When face-centered cubic Al is calculated with r2SCAN meta-GGA, the electron-phonon interaction constant lambda is 0.373 and the mean free path of electrons at 300 K is 27.22 nm. As measured, it has an electron–phonon coupling constant of 0.4. When YGaN2 (P-4m2, No. 115) (at a pressure of 2.5 GPa) is calculated with GW (G0W0@LDA), the calculated E_gap is 1.36 eV. When WNbAlC (P-6m2) is calculated with GGA-PBEsol, the electron-phonon resistivity at 300 K is 19.8 μΩ·cm. When Zr2Ag (I4/mmm, No. 139) (+0.75% biaxial strain parallel to (001)) is calculated with PET-OMat-S (machine-learned potential), the cell volume per atom is 21.6 Å³ per atom. Experiment gives unstrained Zr2Ag (I4/mmm) a volume of 21.08 Å³/atom (diffraction). We ran GGA-PBEsol on rock-salt TiN (Fm-3m) (at 6 GPa) and found that its electron-phonon interaction constant lambda is 0.643 and its mean free path of electrons at 300 K is 4.730 nm. When Ca2ZnN2 (I4/mmm, No. 139) (+1.6% biaxial strain parallel to (001)) is calculated with HSE06@PBE, the calculated minimum direct energy gap is 2.070 eV. Experimentally, unstrained Ca2ZnN2 (crystalline Ca2ZnN2, I4/mmm) has a smallest direct gap of 1.9 eV (powder). We ran GGA-PBEsol on CuIr (P4/mmm, No. 123) and found that its theoretical density is 16.47 g/cc, its mean nearest-neighbour distance is 2.626 angstrom, its a is 2.644 angstrom, its lattice parameter c is 3.688 angstrom and its average nearest-neighbor distance at the 12-coordinate Cu site is 2.632 angstrom. We ran GGA-PBEsol on zinc-blende AlP (F-43m) (+1% biaxial strain in the (001) plane) and found that its cell volume per atom is 20.7 Å³ per atom. When MgCN2 (R-3m) (+2.4% biaxial strain in the (0001) plane) is calculated with r2SCAN meta-GGA, the (0001) out-of-plane strain is -0.701 %. We ran GGA-PBEsol on BAl2P2As (I-4m2, No. 119) (remark: doubtful) and found that its ε_s is 12.3. When rock-salt BaSe (at a pressure of 1.5 GPa) is calculated with WC, the harmonic average of the effective mass of holes over crystal directions is 0.444 m_0. We ran r2SCAN meta-GGA on Ta2RuAl5 (P4/mmm, No. 123) and found that its N(E) within ~0.2 eV of E_F is 0.488 states/eV per atom.